{"formula": "Ga3Al2N4P", "sg": "Cm", "case": "neutral Ga vacancy (site 3 of 3), 30-atom cell, from the pure elements", "xc": "GGA-PBEsol", "E_form [eV]": 2.42}
{"formula": "BaZnCr2O8", "sg": "R-3, #148", "case": "Vac(Zn)[0], 48-atom cell, from the pure elements", "xc": "GGA-PBEsol", "E_form [eV]": 6.73}
{"formula": "V2GaSi3", "sg": "Fdd2, #43", "xc": "r²SCAN", "enthalpy of formation [eV atom⁻¹]": -0.12}
{"formula": "NbW5Mo4", "sg": "P4/mmm", "xc": "EV93", "remark": "doubtful", "density of states within about 0.2 eV of the Fermi energy [states/eV per atom]": 0.555}
{"formula": "AuCu3", "sg": "I4/mmm, #139", "case": "(100) surface plane, 5.6 Å film", "xc": "HSE", "remark": "doubtful: it includes the strain energy of another functional's geometry", "γ_surf [J/m²]": 1.28}
{"formula": "Mo5Cr4", "sg": "I4/mmm", "xc": "r²SCAN", "enthalpy of formation [eV atom⁻¹]": 0.22}
{"formula": "PuOF (plutonium oxyfluoride)", "sg": "P4/nmm, #129", "case": "(100) surface plane, 7.8 Å film", "xc": "SevenNet-l3i5 (machine-learned potential)", "γ_surf [J/m²]": 0.59}
{"formula": "Rh2Zn4GeSi", "sg": "P-6m2", "xc": "TM", "density of states within about 0.4 eV of the Fermi energy [states/eV per atom]": 0.203}
{"formula": "TaSi4C5", "sg": "P3m1, #156", "case": "Bi(Ta), 1 in 4", "xc": "WC", "remark": "doubtful: it includes the strain energy of another functional's geometry", "substitutional energy [eV]": 3.98}
{"formula": "SrGa6", "sg": "P4/mmm", "case": "neutral Sr interstitial, 28-atom cell, Sr-rich", "xc": "BEEF-vdW", "remark": "doubtful: it includes the strain energy of another functional's geometry", "E_form [eV]": 3.85}
{"formula": "ZrNiGe", "sg": "P4/nmm, #129", "case": "(100) surface plane, 13.3 Å film", "xc": "r²SCAN", "density of states within about 0.2 eV of the Fermi energy [states/eV per atom]": 0.684}
{"formula": "PtTa2Te6", "sg": "C2/m", "xc": "rVV10", "density of states within about 0.4 eV of the Fermi energy [states/eV per atom]": 0.301}
{"formula": "Cs2LiCrBr6", "sg": "P-3m1, #164", "case": "(11-20) surface plane, 11.2 Å film", "xc": "r²SCAN", "total magnetic moment per atom [Bohr magnetons per atom]": 0.30}
{"formula": "Sc6SiSe3S2", "sg": "C2/m", "case": "(010) surface, 5.6 Å film", "xc": "HSE", "vacuum work function [eV]": 2.78}
{"formula": "Sc4PdAg3", "sg": "P4/mmm, #123", "case": "(110) surface plane, 11.8 Å film", "xc": "HSE", "computed energy band gap [eV]": 0.00}
{"formula": "WMoRh2Co4", "sg": "Amm2, #38", "case": "Re(Mo), 1 in 4", "xc": "optPBE-vdW", "density of states within about 0.4 eV of the Fermi energy [states/eV per atom]": 0.863, "spin polarisation in the vicinity of the Fermi level [%]": -2.00, "total spin magnetic moment of the cell [μ_B]": 6.325, "largest atomic spin magnetic moment [μ_B]": 0.526}
{"formula": "YPd4Zn8", "sg": "C2/m, #12", "case": "Vac(Zn)[0] (site 1 of 4), 26-atom cell", "xc": "r²SCAN", "density of states within about 0.4 eV of the Fermi energy [states/eV per atom]": 0.413}
{"formula": "Ti6TaIn5", "sg": "Cmmm, #65", "xc": "r²SCAN+D3(BJ)", "enthalpy of formation [eV atom⁻¹]": -0.21}
{"formula": "rock-salt SnSe", "sg": "Fm-3m", "case": "(001) surface, 14.9 Å film", "measured": "SnSe (orthorhombic (GeS-type, Pnma)): electron affinity = 4.03 eV ((100) face, photoemission plus optical absorption)", "xc": "PBEsol+SOC", "conduction band minimum below the vacuum level [eV]": 4.01}
{"formula": "Ba2RuAlO6", "sg": "Fm-3m, #225", "xc": "HSE", "remark": "not the ground state", "total magnetic moment per atom [Bohr magnetons per atom]": 0.30}
{"formula": "MgAg2Sn", "sg": "P4/mmm", "xc": "HSE12s", "density of states within about 0.4 eV of the Fermi energy [states/eV per atom]": 0.260}
{"formula": "PtPd3P", "sg": "C2/m", "xc": "HSE", "density of states within about 0.4 eV of the Fermi energy [states/eV per atom]": 0.321}
{"formula": "BaIrGeO6", "sg": "P312, #149", "case": "(11-20) surface plane, 7.7 Å film", "xc": "GGA-PBEsol", "remark": "not the ground state", "total magnetic moment per atom [Bohr magnetons per atom]": 0.16}
{"formula": "SbAsO3", "case": "As(Sb)[0] in a sheet, 30-atom cell", "xc": "HSE", "thickness d from the bottommost to the topmost atom [Å]": 4.106, "average nearest-neighbor outward relaxation at the defect site [Å]": -0.084, "displacement d_max of the most displaced host atom [Å]": 0.137}